- Sc3CuSi2 in Pnma: r2SCAN meta-GGA bulk elastic modulus 93 GPa
- Ge$_{2}$MnSe$_{4}$ in Pnma: r2SCAN meta-GGA magnetization M 0.00 Bohr magnetons per atom
- Ni9Lu2Nd in R-3m, No. 166: r2SCAN meta-GGA volume per atom 14.0 Å³ per atom
- ordered Ga$_{0.75}$Al$_{0.25}$N in Pm: HSE06 hybrid DFT calculated energy band gap 3.72 eV; vs measured: Ga0.75Al0.25N (alloy, P63mc): band gap = 3.95 eV (film, 106 nm, 300 K, spectroscopic ellipsometry)
- Nd5AsS4 in I4/m: r2SCAN meta-GGA volume per atom 24.6 Å³ per atom
- Rb2LiGaF6 in R-3m: HSE06 hybrid DFT calculated energy band gap 8.89 eV
- Al$_{2}$MgN$_{4}$Si in Pmn2$_{1}$, (210) face: r2SCAN meta-GGA surface energy per unit area 2.34 J m-2
- AlGaMgO$_{4}$ in P4$_{1}$22: r2SCAN meta-GGA calculated energy band gap 4.47 eV
- CdGa$_{4}$Sb$_{4}$Se in Imm2: HSE06 hybrid DFT calculated E$_{g}$^dir 0.73 eV, calculated SOC-corrected band gap 0.56 eV
- As$_{4}$Ni$_{4}$Sr$_{3}$ in Immm: r2SCAN meta-GGA formation energy per atom -0.79 eV atom⁻¹
- Na6Si2Se7 in C2/c, neutral Se vacancy, Se-rich: r2SCAN meta-GGA defect formation enthalpy ΔH$_{f}$ 1.92 eV
- Ag$_{2}$MgS$_{4}$Si in I-42m: HSE06 hybrid DFT calculated E$_{g}$^dir 2.73 eV, calculated SOC-corrected band gap 2.61 eV, mass per unit volume 3.76 g/cm^3, energy relative to the most stable decomposition products 14 meV per atom